Simulation summary

Sc2Ti2O7 (space group C2/m) / LDA / volume: 13 Å³/atom
TeOCl2 (space group Pca21) / HSE06+D3(BJ) (remark: doubtful: it relaxed to a cell whose proportions differ from the given one's by over 8%) / volume: 22 Å³/atom
RaBaSe2 (space group R-3m) / r2SCAN+SOC / volume: 38 Å³/atom
BaPdGe3 (space group I4mm), at 1 gigapascals / r2SCAN-L / volume: 22 Å³/atom
LiNbO3-type magnesium metasilicate, at 4.5 gigapascals / r²SCAN / volume: 8 Å³/atom; vs experiment: MgSiO3 (Pbca) at ambient pressure: volume = 10.41 Å³/atom (diffraction)
copper germanium telluride (Cu2GeTe3) (space group Imm2) / GGA-PBEsol / volume: 26 Å³/atom
Ru2CuAl3 (space group P4/mmm) / PET-OMat-S (machine-learned potential) / volume: 14 Å³/atom
Cu4ZrS4 (space group I-42m) / HSE06 / volume: 19 Å³/atom
Ti3Pt3Pb2Si (space group P3m1) / PET-OMat-S (machine-learned potential) / volume: 20 Å³/atom
Ti3Mo3PtAl (space group R3) / EAM (force field) / volume: 17 Å³/atom
SrB2SiS6 (space group P1) / r²SCAN / volume: 19 Å³/atom
Ga2Al3P3As2 (space group Imm2) / PET-OMat-S (machine-learned potential) / volume: 22 Å³/atom
LaCu2BiO2Se2 (space group P4mm), +0.5% (100) biaxial strain / GGA-PBEsol / volume: 17 Å³/atom
cesium sulfide (Cs2S) (space group Fm-3m) / r²SCAN / volume: 45 Å³/atom; vs experiment: Cs2S (Pnma): volume = 39.93 Å³/atom (diffraction)
Ni2GeO4 (space group Fd-3m) / HSE06 / volume: 10 Å³/atom
Au2CrO2 (space group P-3m1) / PBEsol+U / volume: 13 Å³/atom